Computed values

We ran PET-OMat-S (machine-learned potential) on FePtNi6 [P4/mmm] and found that its atomic volume is 12 Å3/atom.

We ran Tersoff (force field) on SiGe [Pmma] and found that its atomic volume is 21 Å3/atom.

We ran PBE on CoNaO2 [Pmmn] (uniaxially strained by +1% along [001]) and found that its atomic volume is 11 Å3/atom.

When rocksalt ZrN is calculated with optB86b-vdW, the atomic volume is 12 Å3/atom. Experiment gives ZrN (Fm-3m) a volume of 11.99 Å³/atom (diffraction).

When alpha-PbO2-type GeO2 is calculated with r2SCAN+D3(BJ), the atomic volume is 9 Å3/atom. Measurements on GeO2 (P42/mnm) find a volume of 9.26 Å³/atom (diffraction).

When Zn2SSe [P3m1] (+0.75% biaxial strain in the (0001) plane) is calculated with LDA, the atomic volume is 20 Å3/atom.

When Pb2OFCl [Cmme] (+1.6% isotropic strain within the (001) plane) is calculated with MACE-MPA-0 (machine-learned potential), the atomic volume is 23 Å3/atom. Experiment gives unstrained Pb2OFCl (Cmme) a volume of 20.61 Å³/atom (diffraction).

We ran PBE+D3(BJ) on TaMoS3Se [P3m1] and found that its atomic volume is 19 Å3/atom.

We ran PET-OMAD-S (machine-learned potential) on Zr2YKO6 [P4/mmm] and found that its atomic volume is 14 Å3/atom.

When RuSTe [Cm] is calculated with PBEsol, the atomic volume is 20 Å3/atom.

We ran vdW-DF-cx on MoTi3S8 [P-6m2] and found that its atomic volume is 18 Å3/atom.

When SnSi6Ge7 [R3] (-0.8% isotropic strain within the (0001) plane) is calculated with PET-OMat-S (machine-learned potential), the atomic volume is 23 Å3/atom.